First-principles data

Q: What does HSE06+D3 give for BCl3 (P63/m) (at a pressure of 4 GPa)?
A: The average volume per atom is 21 A^3/atom.
Experimentally, BCl3 (P63/m) at ambient pressure has a volume of 26.21 Å³/atom (diffraction).

Q: What does GGA-PBEsol give for Bi4O4TeSe (Cmmm)?
A: The mean bond length at the Te site for 20-fold coordination is 3.588 Å.

Q: What does GW (G0W0@HSE06) give for the magnesium zinc oxide Mg3ZnO4 (Cmmm)?
A: The computed min. direct gap is 6.584 eV.

Q: What does GGA-PBEsol give for Cd3Hg2Se2Te3 (R3m)?
A: The bulk modulus B is 45 GPa.